Computed values

formula & symmetry & expt. & theory & result \\
\hline
kesterite-type Cu₂ZnGeSe₄ & - & band gap 1.38 eV (powder, diffuse reflectance) & HSE & calculated lowest direct bandgap 1.05 eV; calculated energy gap including spin-orbit interaction 0.98 eV; calculated direct band gap with SOC 0.98 eV \\
AuSbS₂ & R3̄m & - & HSE & calculated lowest direct bandgap 2.34 eV; calculated energy gap including spin-orbit interaction 0.88 eV; calculated direct band gap with SOC 2.28 eV \\
K4Au2SbP & Amm2 & - & HSE & calculated lowest direct bandgap 1.56 eV; calculated energy gap including spin-orbit interaction 1.41 eV; calculated direct band gap with SOC 1.47 eV \\
AgSbSe₂ & C2/c & AgSbSe2 (Fm-3m): band gap 0.58 eV (298 K) & HSE & calculated lowest direct bandgap 1.56 eV; calculated energy gap including spin-orbit interaction 1.29 eV; calculated direct band gap with SOC 1.51 eV \\
GeTe₂F₁₂ & Pnnm & - & HSE & calculated lowest direct bandgap 6.70 eV; calculated energy gap including spin-orbit interaction 6.60 eV; calculated direct band gap with SOC 6.63 eV \\
BaSc₂Se₄ & Pnma & - & HSE & calculated lowest direct bandgap 1.75 eV; calculated energy gap including spin-orbit interaction 1.65 eV \\
C2H7Cl2MnNO2 & C2/c & - & HSE & calculated lowest direct bandgap 5.31 eV \\
C6H12N2O8S2 & P-1 & - & HSE & calculated lowest direct bandgap 5.47 eV; calculated energy gap including spin-orbit interaction 5.47 eV \\
BaGe₂ & P4₃32 & BaGe2 (orthorhombic, Pnma): band gap 1.0 eV & HSE & calculated lowest direct bandgap 0.55 eV; calculated energy gap including spin-orbit interaction 0.43 eV \\
FrAuS & Cmcm & - & HSE & calculated lowest direct bandgap 2.80 eV; calculated energy gap including spin-orbit interaction 2.50 eV; calculated direct band gap with SOC 2.68 eV \\
Li₃Co₉O₁₆ & P1 & - & HSE & calculated lowest direct bandgap 1.85 eV \\
Ca₃Sn₂O₇ & Cmcm & - & HSE & calculated lowest direct bandgap 4.23 eV; calculated energy gap including spin-orbit interaction 4.24 eV; calculated direct band gap with SOC 4.24 eV \\
C₁₂H₁₂AgNO₃S & P2₁ & - & HSE & calculated lowest direct bandgap 3.90 eV; calculated energy gap including spin-orbit interaction 3.85 eV \\
BaAgMgCl6 & C2 & - & r2SCAN+rVV10 & calculated lowest direct bandgap 0.71 eV \\
Ba₆Co₁₁Ga₂O₂₆ & P3̄m1 & - & HSE & calculated lowest direct bandgap 2.39 eV \\
BaNpO₂(PO₄)·H₂O & P2₁/c & - & r2SCAN+U & calculated lowest direct bandgap 2.69 eV; calculated energy gap including spin-orbit interaction 2.52 eV \\